With LDA, we obtain for cubic rubidium auride (Pm-3m, No. 221) a volume per atom of 29.5 Å³ per atom. As measured, RbAu (Pm-3m) has a volume of 34.64 Å³/atom (diffraction).

Calculations on Ta3Nb3C2N4 (Pm) (-1% biaxial strain in the (010) plane) with PET-OMat-S (machine-learned potential) yield a volume per atom of 11.7 Å³ per atom.

With PET-OMat-S (machine-learned potential), we obtain for orthorhombic Cu6ZnBi (Pmm2, No. 25) (remark: doubtful: it relaxed to a cell whose proportions differ from the given one's by over 8%) a volume per atom of 14.4 Å³ per atom.

Calculations on B20 PtAl (P2_13, No. 198) (under 3 GPa pressure) with EAM (force field) yield a volume per atom of 15.0 Å³ per atom.

With GFN1-xTB (tight binding), we obtain for W2MoVS8 (Pmm2) (-1% biaxial strain in the (010) plane) a volume per atom of 16.4 Å³ per atom.

With MACE-MPA-0 (machine-learned potential), we obtain for orthorhombic ordered Sn0.5Ge0.5OS (Cmmm, No. 65) a volume per atom of 16.3 Å³ per atom.

With PET-OMat-S (machine-learned potential), we obtain for tetragonal Ag2PdBr4 (P4/mmm, No. 123) a volume per atom of 27.2 Å³ per atom.

With PET-MAD-S 1.6 (machine-learned potential), we obtain for monoclinic Zr2Ti2NbN5 (C2/m, No. 12) a volume per atom of 10.9 Å³ per atom.